crystal & symmetry & system & experimental value & method & remark & result \\
\hline
hexagonal GaN & - & complex formed by an O substitutional on N and a H interstitial defect, charge 0, Cs symmetry, local vibrational mode: the 2nd highest of 4 & - & HSE06 at r2SCAN's lattice & - & harmonic vibrational frequency 1275 cm⁻¹ \\
amorphous Ta2O5 surface bearing 4.7 OH groups per nm² & - & reaction O-H* + Ru(EtCp)2 → O-Ru(EtCp)* + EtCpH (Ru(EtCp)2 = bis(ethylcyclopentadienyl)ruthenium) at a full inhibitor layer of (dimethylamino)trimethylsilane (bound by SiMe3(NMe2) + H* → SiC3H9* + C2H7N; 3.9 per nm²), surface cell area 1.27 nm², p = 10 Pa & - & transition-state theory on r2SCAN+rVV10 & not checked against measurements; crowded by its periodic images; from a constrained structure, not a true saddle; one patch of a glass that a learned potential made; the final products' energy is unknown; the slab has a lower form; with estimated vibrations & log10 of the site-normalized net reaction rate in s⁻¹ at 150 °C, with competing channels neglected -75.0; log10 of the site-normalized net reaction rate in s⁻¹ at 250 °C, with competing channels neglected -61.1; log10 of the site-normalized net reaction rate in s⁻¹ at 350 °C, with competing channels neglected -51.7 \\
amorphous mixed oxide of indium, gallium and zinc in the atomic proportions 5:1:6 & - & O atom (neighbours Zn at 1.95 Å (which has 4 O), Zn at 2.03 Å (4 O), Zn at 2.08 Å (3 O), In at 2.21 Å (5 O); 2.55 Å from the defect) at interstitial H (charge -1; as H on metal; nearest metals Zn at 1.7 Å, Zn at 1.8 Å, Zn at 2.7 Å, Zn at 3.1 Å and Zn at 3.2 Å) & - & r2SCAN meta-GGA & not checked against measurements; a learned potential made the glass; usually not the lowest form at this charge; without the cell's charged background, about 0.2 eV higher per unit of positive charge; with the core hole its sign may differ & initial-state oxygen 1s core-electron binding energy minus its mean value in the film without defects -0.12 eV; initial-state chemical shift of the O 1s XPS binding energy from the same atom's defect-free value -0.30 eV \\
methylated amorphous SiO2 (a model of SiOCH), with 2.8 Si-CH3 and 1.4 OH per nm² & - & reaction C5HF6O2* + H2 → Hhfac + H* at a full inhibitor layer of hexafluoroacetylacetone (enol) (bound by Hhfac + OH* → C5HO2F6* + H2O; 0.7 per nm²), 1.45 nm² cell & - & optB88-vdW//r2SCAN+rVV10 & r2SCAN+rVV10 missed its lab check on layers' densities and losses; one patch of a glass that a learned potential made; the slab may have a lower form & ΔE‡ (from the adsorbed state) 1.69 eV; apparent barrier (transition state vs. separated reactants) 1.62 eV; reaction energy to the adsorbed products, relative to the separated reactants 0.28 eV; overall reaction energy, separated reactants to separated products 1.09 eV; desorption energy E_des of the gas-phase product 0.80 eV \\
TiO2:Al,Ta (rutile, 1 Al_Ti + 1 Ta_Ti in 8 f.u.) & - & (101) layer lattice-matched by strain to SnO2, lowest in energy of the arrangements tried, space group P1, parent rutile cell axes, single domain under constant strain at 0 K & - & DFT-LDA & the same calculation in r2SCAN+rVV10 missed its lab check; for one orientation of the dopants; undoped rutile TiO2 comes out much too soft & out-of-plane εr between E = −1 and +1 MV/cm 86.8; out-of-plane ΔP at 1 MV/cm (stiffer polarity) 7.10 μC/cm2; out-of-plane Wst at 1 MV/cm (stiffer field polarity) 3.43 J/cm³ \\
MoF2(OH)⁻(g) → MoF2⁻(g) + OH(g) & - & - & - & ωB97M-V//ωB97X-D3(BJ) & not checked against measurements; a ground state's spin is unsure & ΔE_diss(0 K) 4.11 eV \\
regular Si-N bond near the interface of Si3N4 on Si(001) & - & 0.5 Å into the Si from interface 1, total charge 0, reaction: Si-N + H2O → Si-OH + H-N & - & r2SCAN + harmonic transition-state theory & one path at one site in one model; only H's modes are counted, with one too many at the saddle; no tunnelling; not checked against measurements & KIE (kH/kD) of the reverse reaction at 125 °C 0.8; KIE (kH/kD) of the reverse reaction at 400 °C 0.8 \\
the reaction CH3C(CH2)CH3* → CH3C(CH)CH3* + H* on Si-terminated TaSi2(10-12) & - & - & - & rev-vdW-DF2 & - & transition-state C–H bond length for the bond being broken 1.76 Å; imaginary frequency of the transition state (magnitude, rigid slab) 890 cm⁻¹; q_ads(TS), net Bader charge -1.55 e; ZPE correction to the forward barrier -0.14 eV \\
Y,Sc-codoped polar orthorhombic (Pca2_1) ZrO2 with Y on 3.12% and Sc on 3.12% of the cation sites and compensating vacancies on 1.56% of the O sites & - & unstressed, one Zr30YScO63 special quasi-random structure, single-domain, long axis labelled 1, positive 3 along the polarization relative to the fluorite parent phase & - & HSE06 hybrid DFT & not checked against measurements & piezoelectric tensor element e33 -1.19 C/m2; piezoelectric tensor element e31 -1.67 C/m2; piezoelectric tensor element e32 -1.56 C/m2; piezoelectric tensor element e15 -0.26 C/m2; piezoelectric tensor element e24 0.64 C/m2 \\
single N-for-O substitution in an amorphous oxide with cation composition In:Ga:Zn = 1:2:1 & - & O site originally coordinated by two Ga (1.85, 1.86 Å) and one In (2.22 Å), Fermi level at the CBM, referenced to ½N2 and ½O2 & - & DD-PBE0 & a learned potential made the glass; not checked against measurements, and a related check on crystals missed; a single hole may be bound too weakly; one site in one model & E_form, charge state 0 4.61 eV \\
BHN(C(CH3)(NCH3))(CH3)* on Ru(10-15) & - & - & - & RPBE//rev-vdW-DF2 & the same calculation in rev-vdW-DF2 missed its lab check; a bond is so stretched that an adsorbate may be little more than its pieces & ΔEf [BH3(g)/NH3(g)/CH4(g)/H2(g) reference] 2.27 eV \\
gaseous tetramethoxotin (Sn(OMe)4) & - & O atom (bonded to C and Sn; one of 4 alike), free molecule & - & r2SCAN+rVV10 & - & r(O-C) 1.43 Å; r(O-Sn) 1.95 Å \\
cyclo[CH2CH2CH2CHCH]* + * → cyclo[CH2CH2CHCHCH]* + H* over Co(0001) & - & - & - & RPBE//rev-vdW-DF2 & - & Ea,app (from the gas-phase reactant) 0.82 eV \\
LaRe2Si2 & Imma & a is the shortest and c the longest lattice vector & a = 4.116, b = 4.206, c = 20.89 Å (diffraction, on the paper's own axes) & r2SCAN meta-GGA & - & lattice constant a 4.154 Å; lattice parameter b 4.248 Å; unit-cell edge length c 21.010 Å \\
one Ir atom on free-standing pristine monolayer 1H-MoS2 & - & - & - & HSE06+rVV10 on r2SCAN+rVV10 geometries & the same calculation in r2SCAN+rVV10 missed its lab check & depth of the deepest binding site below the free-atom energy (positive if bound) 3.03 eV; energy of the transition state for crossing the sheet, with the free atom as zero -0.28 eV \\
an adatom of Ga on free-standing monolayer GaS & - & - & - & HSE06 hybrid DFT & such values missed their lab check & trap level Et − Ev (0/+) 2.51 eV; trap depth Ec − Et (0/+) 0.73 eV; Fermi-level position of the +1/0 charge-state transition, with the vacuum level as zero -4.27 eV; trap level Et − Ev (-/0) 2.63 eV; trap depth Ec − Et (-/0) 0.60 eV; Fermi-level position of the 0/-1 charge-state transition, with the vacuum level as zero -4.14 eV \\
low-density non-crystalline InGaZnO4 (mass density 5.53 g/cm³) & - & Ga atom (neighbours O at 1.81, 1.84 and 1.89 Å; H at 1.63 Å; nearest metal Ga at 2.99 Å; 1.63 Å from the defect) at an O vacancy holding one H (charge +1; as H on metal; the missing O was bonded to 1 In, 1 Ga and 1 Zn; nearest metals Ga at 1.7 Å, Zn at 2.0 Å, In at 2.3 Å, Ga at 2.8 Å and Ga at 3.3 Å) & - & HSE06 on r2SCAN geometries & such values missed their lab check; a learned potential made the glass; includes a lasting rearrangement of the glass & ⁷¹Ga QCC (C_Q) 16.5 MHz; EFG asymmetry parameter η 0.50 \\
Y2Rh3Ge & R-3m & - & - & HSE06 hybrid DFT & not checked against measurements & total Fermi surface area, summed over both spins 22.1 Å⁻²; average Fermi velocity 6.02 ×10⁵ m/s; N(EF) 0.436 states/(eV atom) \\
single Cl-for-O substitution in an amorphous oxide with cation composition In:Ga:Zn = 1:1:2 & - & 3-site mean, cations around the defect anion: 2 In and 2 Zn, EC − EF = 0, ref. ½Cl2 and ½O2 & - & HSE06 hybrid DFT & a learned potential made the glass; not checked against measurements & E_form, charge state +1 1.47 eV \\
an isolated pair of neutral C and La atoms & - & lowest electronic state found & - & scalar-relativistic r2SCAN & - & HOMO eigenvalue at an interatomic distance of 0.45 Å -2.89 eV; HOMO eigenvalue at an interatomic distance of 0.5 Å -3.15 eV; HOMO eigenvalue at an interatomic distance of 0.6 Å -3.26 eV; HOMO eigenvalue at an interatomic distance of 0.7 Å -2.86 eV; HOMO eigenvalue at an interatomic distance of 0.8 Å -2.61 eV; HOMO eigenvalue at an interatomic distance of 0.9 Å -2.56 eV \\
the reaction CH2CC* → CHCC* + H* on Si-terminated PtSi(011) (axes b < a < c) & - & - & - & harmonic transition-state theory on optB88-vdW//rev-vdW-DF2 & the same calculation in rev-vdW-DF2 missed its lab check on barriers; the barrier may be too low, as DFT didn't follow the whole path & log10 k_fwd (s⁻¹) at 200 °C -4.3; log10 k_fwd (s⁻¹) at 300 °C -1.3; log10 k_fwd (s⁻¹) at 400 °C 0.8; common logarithm of the rate constant of the back reaction in s⁻¹ per site, at 300 °C and unit coverages 3.9 \\
Si-terminated C54-TiSi2(111) with one Ti atom 4.7 Å below the surface replaced by Sn & - & c > b > a cell setting & - & rev-vdW-DF2 & the clean surface is partly reconstructed & Sn height above the topmost atoms of the clean surface -4.80 Å; off-site displacement of Sn 0.11 Å; distance from the tin atom to its nearest silicon neighbor 2.66 Å; distance from the tin atom to its nearest titanium neighbor 3.10 Å; net Bader charge of Sn 0.18 e; maximum atomic displacement d_max in the host 0.32 Å \\
RbIn4 & I4/mmm & r2SCAN lattice parameters and atomic positions & - & PBEsol + Boltzmann transport with a constant relaxation time & the same calculation in r2SCAN missed its lab check on Hall coefficients for a constant mean free path; a component's sign depends on the scattering that is assumed; so anisotropic that a polycrystal's value can lie far from the mean & ordinary Hall coefficient R0 at 295 K in a weak field parallel to a (negative for electron-like carriers) 2.55 ×10⁻¹⁰ m³/C; ordinary Hall resistivity per unit field ρH/B at 295 K for weak B along c (negative for electron-like conduction) 1.42 ×10⁻¹⁰ m³/C; low-field ordinary Hall constant at 295 K, averaged over field directions (positive if hole-like) 2.17 ×10⁻¹⁰ m³/C \\
Al-terminated θ-CuAl2(110) / 4 atomic planes of bcc W(110) / Al-terminated θ-CuAl2(110) junction & - & bottom/middle/top, surface cell ratio 4:11:4, ε_max = 3%, in-plane rotation of close-packed rows between adjacent crystals 14° (lower interface), 14° (upper interface) & - & PBEsol + Landauer transport & the same calculation in r2SCAN missed its lab check on sharp joins of pure metals; an idealized interface; may not be converged; a lower structure may exist & specific resistance (resistance × area) 3.83 fΩ m²; R̄ 77.7 %; Landauer conductance per unit area 0.2031 ×10¹⁵ S/m² \\